Task: estimate the Stillinger-Weber (force field) result for orthorhombic HgZn₂TeSe₂ [Imm2].
Answer: atomic volume 26.2 A^3/atom

Q: What does hybrid DFT (HSE06) give for trigonal RbCaSbCl₆ [P312]?
A: The atomic volume is 34.9 A^3/atom.

Task: estimate the DFT (PBEsol) result for rhombohedral LaZnAsO [R3̄m].
Answer: atomic volume 18.9 A^3/atom

Task: estimate the DFT (PBEsol) result for monoclinic K₂LaYO₄ [P2/m].
Answer: atomic volume 17.0 A^3/atom

Task: estimate the rVV10 result for trigonal VZrS₃Te [P3m1].
Answer: atomic volume 22.9 A^3/atom

Q: What does PET-OMat-S (machine-learned potential) give for orthorhombic NbCrCo [Imma] (under 6 GPa)?
A: The atomic volume is 12.9 A^3/atom.

Q: What does DFT (r2SCAN) give for cubic TaNbMoRh [F4̄3m]?
A: The atomic volume is 16.2 A^3/atom.

Q: What does LAK give for GeSi5C2 [Pmm2]?
A: The atomic volume is 15.2 A^3/atom.

Q: What does PET-OMat-S (machine-learned potential) give for orthorhombic Ni₆SbAs [Cmmm]?
A: The atomic volume is 12.2 A^3/atom.

Task: estimate the WC result for trigonal SiC [P3m1] (+3% (112̄0) biaxial strain).
Answer: atomic volume 11.1 A^3/atom
In the lab, unstrained SiC (51-layer polytype, R3m) shows a volume of 10.34 Å³/atom (diffraction).

Task: estimate the PBEsol+U result for AlTaO4 [F-43m].
Answer: atomic volume 23.7 A^3/atom
Experiment gives AlTaO4 (C2/m) a volume of 11.73 Å³/atom (diffraction).

Task: estimate the BEEF-vdW result for monoclinic BiSAt [P2₁/m] (uniaxially strained by +3% along [100]).
Answer: atomic volume 41.4 A^3/atom

Task: estimate the DFT-LDA result for InN [F-43m].
Answer: atomic volume 15.3 A^3/atom
In experiments on InN (P63mc), the volume is 15.39 Å³/atom (diffraction).

Q: What does DFT (PBEsol) give for orthorhombic RbKPdCl₄ [Pmmm]?
A: The atomic volume is 30.1 A^3/atom.

Task: estimate the PBE0 result for pyrite-type SiO₂ [Pa3̄] (under 1.5 GPa).
Answer: atomic volume 7.2 A^3/atom
As measured, SiO2 (P3221) at ambient pressure has a volume of 12.54 Å³/atom (diffraction).

Task: estimate the DFT (PBEsol) result for Cd4S3Te [P3m1].
Answer: atomic volume 26.9 A^3/atom